First-principles data

Task: estimate the PBEsol result for InPt₄Gd (#216).
Answer: net magnetic moment μ 1.16 Bohr magnetons per atom

Experimentally, unstrained FeCo (Pm-3m) has a saturation moment per atom of 2.5 μB (0 K).
Q: What does PBEsol give for FeCo (#187) (+6.75% shear strain between [0001] and [11-20]) (remark: not the ground state)?
A: The net magnetic moment μ is 2.05 Bohr magnetons per atom.

In experiments on CrTe (NiAs type, P63/mmc), the saturation moment per atom is 1.15 μB.
Q: What does PBEsol give for NiAs-type CrTe (spins alternating (0001) planes)?
A: The net magnetic moment μ is 0.00 Bohr magnetons per atom.

Q: What does PBE+U give for CuNiWO4 (Cmcm)?
A: The net magnetic moment μ is 0.00 Bohr magnetons per atom.

Task: estimate the TPSS result for PdCoNi2 (P-6m2).
Answer: net magnetic moment μ 0.84 Bohr magnetons per atom

Q: What does PBEsol give for CuPr₂S₄ (#139)?
A: The net magnetic moment μ is 0.54 Bohr magnetons per atom.

As measured, unstrained FeLiPO4 (orthorhombic olivine, Pnma) has a saturation moment per atom of 0.6286 μB (single crystal, in a saturating field, 5 K, pulsed-field magnetization).
Q: What does PBEsol give for FeLiPO₄ (#62) (+1% uniaxial strain along [100]) (remark: not the ground state)?
A: The net magnetic moment μ is 0.57 Bohr magnetons per atom.

Task: estimate the WC result for NiCoFeV (#47) (remark: doubtful).
Answer: net magnetic moment μ 0.45 Bohr magnetons per atom